With PBEsol, we obtain for GeSi2O6 in C2 (-1.5% biaxial strain in the (001) plane) a longest Si bond length in the first coordination shell of 1.631 angstrom and a strain perpendicular to the (001) plane of 0.536 %. With WC, we obtain for AgAlO2 in P6_3/mmc a computed band gap Eg of 1.50 eV. Experiment gives AgAlO2 (β, cristobalite type) a band gap of 2.95 eV. Calculations on TaWC2 in R-3m (-4.5% biaxial strain in the (10-10) plane) with PBE yield a DOS within ~0.2 eV of EF of 0.392 states/eV per atom, an average vF of 6.955 10⁵ m/s, a strain energy of 94.60 meV atom⁻¹ and a mean in-plane normal stress in the tension-positive convention of -32.08 GPa. Calculations on Cd2Bi in P6/mmm (on the lattice of In2Bi) with PBE yield a mean nearest-neighbor separation of 3.244 angstrom and an avg. NN distance at the Cd site (11 neighbors) of 3.450 angstrom. Calculations on C36 NbCo2 in P63/mmc (+2.4% uniaxial strain along [1-100]) with MACE-MPA-0 (machine-learned potential) yield a strain energy of 4.323 meV atom⁻¹ and a uniaxial stress σ (positive in tension) of 4.525 GPa. Calculations on Cs3AgO in P6_3/mmc (-1% biaxial strain in the (10-10) plane) with PBEsol (remark: without LO-TO splitting) yield an ω_max(Γ) of 320 cm-1. With PBEsol, we obtain for rocksalt HfC (at 20 GPa) a computed band gap Eg of 0.00 eV. With PBE+D3(BJ), we obtain for 2H-Ag (-2.4% biaxial strain in the (0001) plane) an average volume per atom of 16.4 Å³/atom. Measurements on unstrained Ag (P63/mmc) find a volume of 17.81 Å³/atom (diffraction). With PET-OMat-S (machine-learned potential), we obtain for Sr2FeSeO6 in Fm-3m an average volume per atom of 12.2 Å³/atom. With r²SCAN, we obtain for cubic RbPbI3 in Pm-3m (on the lattice of CsPbI3) a conduction-band effective mass of 0.18 m0. Calculations on NaCl-type CsBr with r²SCAN yield an average volume per atom of 49.0 Å³/atom. Calculations on HfSiO4 in I41md (at 10 GPa) with r²SCAN yield an average volume per atom of 9.7 Å³/atom. In the lab, HfSiO4 (I41/amd) at ambient pressure shows a volume of 10.73 Å³/atom (diffraction). Calculations on Mn5Co4Pd in P4/m with PBEsol yield an average volume per atom of 11.8 Å³/atom. With WC, we obtain for ScN in Fm-3m (on the lattice of InN) (remark: doubtful: the gap is so narrow that the bands may be crossed or inverted) a computed min. direct gap of 0.988 eV. In experiments on unstrained ScN (rock-salt, Fm-3m), the smallest direct gap is 2.1 eV. Calculations on Se in P3_121 with LDA yield a computed band gap Eg of 0.21 eV. When it is measured, the band gap is 1.8 eV (298 K). With MS2, we obtain for CaMgAsCl in Pmm2 an average volume per atom of 24.4 Å³/atom.